compound  symmetry  case  functional  remark  result  measured
ordered Ta₀.₂₅Nb₁.₇₅N  P3m1  -  r²SCAN  -  E_form -0.9 eV atom⁻¹  -
SSe₂TeZn₄  I4̄2m  -  SCAN+rVV10  -  CBM effective mass 0.13 m₀  -
GaNiSc₂  P4/mmm  -  MACE-MPA-0 (machine-learned potential)  without LO-TO splitting  highest phonon wavenumber at q = 0 (without LO–TO splitting) 209 cm-1  -
Al₂KO₆Ta  R3̄  -  GGA-PBEsol  -  mean atomic volume 12 Å³/atom  -
MgZn4SSe4  R3m  -  MACE-MPA-0 (machine-learned potential)  -  Hill shear modulus 24.58 GPa; polycrystalline Young's modulus (Hill) 64.29 GPa; elastic stiffness c11 95.22 GPa; elastic stiffness c12 38.54 GPa; elastic stiffness c13 32.04 GPa; elastic stiffness c33 105.9 GPa  -
Ba2IrZnO6  Fm-3m  -  GGA-PBEsol  -  lowest Γ-point phonon frequency excluding acoustic modes (imaginary reported as negative) 96.85 cm-1  -
Cl₈Mn₃Na₂  R3̄m  120° spin configuration  AM05  -  net magnetic moment μ 0.0 μB/atom  -
Ti6MnCo  I4/mmm  -  SevenNet-0 (machine-learned potential)  -  incompressibility 112 GPa  -
P₂Zn  Pna2₁  at p = 5 GPa  GGA-PBEsol  -  hole effective mass (harmonic mean over directions) 0.368 m₀  P2Zn (P21/c) at ambient pressure: hole mass 4.27 m_e (along a, exciton reflectivity and transmission spectra)
Ba₂BiNbO₆  I4/m  -  HSE06  -  D_calc 7.154 g/cm³; average nearest-neighbour interatomic distance 2.178 angstrom; cell length a 6.011 angstrom; unit cell dimension c 8.641 angstrom; average distance from the Bi site to its 6 nearest neighbors 2.336 angstrom  -
FeMn₂Si  F4̄3m  -  HSEsol  doubtful  computed bandgap energy 0.0 eV  -
Cu2NiO2  C2/c  spins up-down-up-down  PBEsol+U  -  net magnetic moment μ 0.0 μB/atom  -